Computed values

La2FeNiGa4 (Amm2), +3.6% biaxial strain parallel to (001) by DFT-PBE → d_max from Ga to its first coordination shell 2.642 Å, (001) out-of-plane strain -2.202 %
ilmenite MgSnO3, external pressure of 2.5 GPa by DFT (r2SCAN) → lattice parameter along the a axis 5.245 Å, c lattice constant 13.99 Å, mass density 5.709 g/cm^3, ⟨d_NN⟩ 2.032 Å; vs observed: MgSnO3 (rhombohedral, R-3) at ambient pressure: a = 5.234 Å
Sr2CuWO6 (I4/m), uniaxial strain ∥ [100]: +3%, transverse dimensions constant by DFT-PBE → highest spin moment of any atom 0.604 μB, E_strained − E_unstrained 7.079 meV per atom, uniaxial tensile stress (negative in compression) 6.048 GPa; vs observed: unstrained Sr2CuWO6 (I4/m): ordered moment = 0.57 μB (for Cu, 3 K, high-flux neutron powder diffraction)
MoSeTe (P-6m2), +0.75% biaxial strain parallel to (0001) by rev-vdW-DF2 → lattice parameter along the a axis 3.449 Å, c lattice constant 27.11 Å, mass density 7.193 g/cm^3, ⟨d_NN⟩ 2.632 Å, minimum first-shell distance around Te 2.723 Å, d_max from Te to its first coordination shell 2.731 Å
ordered Ta0.5Nb0.5P (Pmma) by SevenNet-l3i5 (machine-learned potential) → lowest optical phonon frequency at Γ (imaginary shown as negative) -84.73 cm-1
La3Si7 (Cmmm), in the La3Ge7 lattice by DFT-PBEsol → ⟨d_NN⟩ 2.907 Å, average distance from the Si site to its first coordination shell 2.992 Å
Ba2SrZr3O9 (P4/mmm) by SevenNet-l3i5+D3(BJ) (machine-learned potential) → E_form -3.30 eV atom⁻¹
LaTaO4 (Cmc2_1) by revTPSS → calculated bandgap 3.44 eV
ordered BiSbSe1.5Te1.5 (R3m) by PBE+D3 (remark: doubtful: the gap is so narrow that the bands may be inverted) → hole effective mass m_h* harmonically averaged over directions 0.127 m_e
Sr2ZrSnO6 (Pmm2) by rigid-ion Morse (force field) (remark: doubtful) → lowest optical phonon frequency at Γ (imaginary shown as negative) 81.05 cm-1
wurtzite ZnTe (P63mc) by PET-MAD-S 1.6+D3(BJ) (machine-learned potential) → lowest optical phonon frequency at Γ (imaginary shown as negative) 45.15 cm-1
willemite-II Si3N4, external pressure of 15 GPa by rSCAN (remark: doubtful) → hole effective mass m_h* harmonically averaged over directions 1.310 m_e